Computed values

Rb2LiSbI6 (Fm-3m) was studied in DFT-PBEsol, where its conduction-band effective mass equals 0.33 m0.
Mo6InS8 (R-3) (-0.75% biaxial strain in the (0001) plane) was studied in GFN1-xTB (tight binding), where its cell volume per atom equals 18 Å^3/atom.
BaO2 (Cmmm) was studied in GW (G0W0 from PBEsol), where its calculated band gap equals 3.7 eV.
Ca2Bi2Se5 (P-3m1) (same cell size and shape as Pb2Bi2Se5) was studied in LDA (VWN), where its conduction-band effective mass equals 0.19 m0.
BN (P-6m2) was studied in DFT-PBE (remark: doubtful: it includes the strain energy of another functional's geometry), where its ΔH_f equals -1.3 eV per atom. In the lab, BN (phase not stated) shows a formation enthalpy of -60.1 kcal/mol (298 K, mean of calorimetric and equilibrium measurements).
InBN2 (R3m) was studied in PET-MAD-S 1.6 (machine-learned potential), where its ΔH_f equals 0.0 eV per atom.
ordered Sn0.25Ge0.25Si0.5O2 (R3m) was studied in DFT-PBE, where its ΔH_f equals -2.0 eV per atom.
Within DFT-PBEsol, ZrN (P-6m2) is found to have a mass density of 7.228 g/cm³, a ⟨d_NN⟩ of 2.304 angstrom, a unit-cell parameter a of 3.106 angstrom, a c lattice constant of 2.894 angstrom and a shortest interatomic distance involving Zr of 2.304 angstrom. In the lab, ZrN (fcc, Fm-3m) shows a density of 7.09 g/cm³.
LaGaSc2O6 (R3) was studied in DFT (r2SCAN), where its calculated band gap equals 4.8 eV.
Within DFT (LDA), ScZrCo2In (Cmmm) (under an applied pressure of 2.5 GPa) is found to have a longest Co–neighbour distance in the first coordination sphere of 2.768 angstrom and a volumetric change of -1.703 %.
Within MACE-MPA-0 (machine-learned potential), L10 PtFe (remark: not the ground state) is found to have a cell volume per atom of 14 Å^3/atom. In the lab, it shows a volume of 13.80 Å³/atom (diffraction).
Heusler VMn2Al was studied in PW91 (remark: doubtful), where its magnetic moment equals 0.5 μB/atom. In the lab, it shows a saturation moment per atom of 0.4575 μB (polycrystal, 5 K, SQUID VSM magnetisation).
ordered W0.5Mo0.5Te0.5Se1.5 (P1) (under uniaxial strain of -1% in the [001] direction) was studied in rVV10 (remark: doubtful: it relaxed to a cell whose proportions differ from the given one's by over 8%), where its calculated band gap equals 0.8 eV.
Within DFT-PBEsol, HgZnPI (Pmm2) (under biaxial strain of +1% in the (001) plane) is found to have a longest Zn–neighbour distance in the first coordination sphere of 2.329 angstrom and a lattice strain Δd/d_0 of the (001) planes of -1.092 %.
anatase-type ZrO2 (I41/amd) (-1% biaxial strain in the (110) plane) was studied in rigid-ion Morse (force field), where its energy relative to the unstrained structure equals 1.880 meV per atom and its mean in-plane normal stress in the tension-positive convention equals -2.119 GPa.
ordered In0.25Ga0.25Al0.5Sb (P-4m2) (under uniaxial strain of +2% in the [110] direction) was studied in DFT-PBE, where its cell volume per atom equals 32 Å^3/atom.